Simulation summary

PBE0 run on marcasite FeS2 in Pnnm finished: calculated band gap = 2.88 eV
DFT-r2SCAN run on tetragonal BaO3Ti in No. 99, +3.6% shear strain between [100] and [001] finished: median energy of the optical transitions = 7.118 eV, energy relative to the unstrained cell = 4.815 meV/atom, shear stress = 3.814 GPa
DFT-PBEsol run on La3O6Sc2Y in No. 12, -1% uniaxial strain along [001] finished: volume = 19.4 Å³ per atom
DFT-PBEsol run on InYZn in No. 189 finished: density of states within about 0.2 eV of the Fermi level = 0.439 states/eV per atom
DFT-r2SCAN run on CaMn2NbO6 in P1 finished: formation energy = -2.63 eV per atom
DFT-r2SCAN run on TlNiGaF6 in P312 finished: formation energy = -2.49 eV per atom
DFT-PBEsol run on AgLiO4W in No. 82 finished: density = 5.527 g/cm³, mean distance to the nearest neighbour = 1.891 Å, lattice constant a = 5.041 Å, lattice constant c = 8.574 Å, mean distance from the Ag site to its 4 nearest neighbours = 2.304 Å
DFT-PBEsol run on Ni3Te4 in No. 12 finished: formation energy = -0.25 eV per atom
DFT-HSE06 run on Ga3SnSr2Zn4 in No. 115, at 6 GPa finished: density of states within about 0.2 eV of the Fermi level = 0.284 states/eV per atom
DFT-r2SCAN run on AgBiF4 in No. 31 finished: electron effective mass = 0.61 electron masses
DFT-r2SCAN run on pyrite-type N2Si, -2.4% biaxial strain in the (001) plane finished: energy relative to the unstrained cell = 25.16 meV/atom, mean in-plane stress, positive in tension = -23.71 GPa
DFT-PBEsol run on Cl2IInLi2 in No. 121 finished: elastic constant C11 = 20.13 GPa, elastic constant C12 = 25.17 GPa, elastic constant C13 = 18.01 GPa, elastic constant C33 = 28.88 GPa, elastic constant C44 = -29.60 GPa
MS-PBEl run on CaMoO4 in No. 125 (remark: doubtful: it includes the strain energy of another functional's geometry) finished: formation energy = -2.44 eV per atom; vs expt.: CaMoO4 (I41/a): formation enthalpy -1546 kJ/mol (298 K, Kubaschewski's thermochemical tables)
PET-OMat-S (machine-learned potential) run on IrRe3 in No. 221 finished: volume = 14.9 Å³ per atom
DFT-PBEsol run on Mn2CuPb in F-43m finished: magnetic moment = 0.11 μB per atom
SevenNet-0 (machine-learned potential) run on Hf2Ir3Y2 in No. 166 (remark: doubtful: it relaxed to a cell whose proportions differ from the given one's by over 8%) finished: formation energy = -0.81 eV per atom
DFT-PBEsol run on BInPSb in No. 156, -1.2% uniaxial strain along [1-100] finished: energy relative to the unstrained cell = 1.312 meV/atom, uniaxial stress, positive in tension = -1.570 GPa
DFT-r2SCAN run on O8Sr3V2 in No. 166, +3% biaxial strain in the (0001) plane, other dimensions held (remark: doubtful) finished: hole mass (harmonic mean over directions) = 2.303 m_e
PET-OMat-S (machine-learned potential) run on Ga2Lu3RuZn3 in No. 189 finished: shear modulus (Hill average) = 33.68 GPa, Young's modulus (Hill average) = 88.69 GPa, elastic constant C11 = 112.0 GPa, elastic constant C12 = 57.44 GPa, elastic constant C13 = 68.22 GPa, elastic constant C33 = 115.0 GPa
AM05 run on Nb7Sn in No. 139 finished: volume = 17.9 Å³ per atom
evGW0@r²SCAN run on Ba2Br2S in No. 166, on the lattice of Pb2SBr2 finished: calculated smallest direct gap = 4.909 eV
DFT-r2SCAN run on rutile SnO2 in P42/mnm, +1.5% biaxial strain in the (100) plane finished: calculated band gap = 1.60 eV; vs expt.: unstrained SnO2 (rutile, P42/mnm): band gap 3.7 eV (0 K)
DFT-r2SCAN run on NiP2Si in No. 46 finished: density = 3.688 g/cm³, mean distance to the nearest neighbour = 2.186 Å, lattice constant a = 7.209 Å, lattice constant b = 7.428 Å, lattice constant c = 10.01 Å
DFT-r2SCAN run on Ba2FeO6Ta in No. 123, +1.6% biaxial strain in the (001) plane (remark: not the ground state) finished: calculated band gap = 0.00 eV
GLLB-SC run on zinc-blende CdSe finished: hole mass (harmonic mean over directions) = 0.236 m_e; vs expt.: CdSe (P63mc): hole mass 0.6 m_e
SevenNet-l3i5 (machine-learned potential) run on KSnTe2 in No. 140 finished: volume = 35.0 Å³ per atom
DFT-HSE06 run on CGaRu2Y in No. 63 finished: volume = 15.5 Å³ per atom
DFT-HSE06 run on AlCo2Ni in No. 123 finished: formation energy = -0.37 eV per atom
DFT-r2SCAN run on HfVO4 in P-421m finished: density = 7.339 g/cm³, mean distance to the nearest neighbour = 1.947 Å, lattice constant a = 4.666 Å, lattice constant c = 6.099 Å, mean distance from the V site to its 6 nearest neighbours = 1.941 Å
HSE06+D3(BJ) run on C8H9N3O2Se2 in No. 2, on the lattice of C8H9N3O2S2 finished: calculated band gap = 3.30 eV
DFT-PBEsol run on CdFeMn in No. 62, on the lattice of MnFeGa (remark: doubtful) finished: density of states within about 0.4 eV of the Fermi level = 1.101 states/eV per atom, spin polarisation near the Fermi level = -6.76 %, largest spin moment on one atom = 2.041 μB
LAK run on CdO2S2Sr2Zn in No. 156 finished: volume = 21.1 Å³ per atom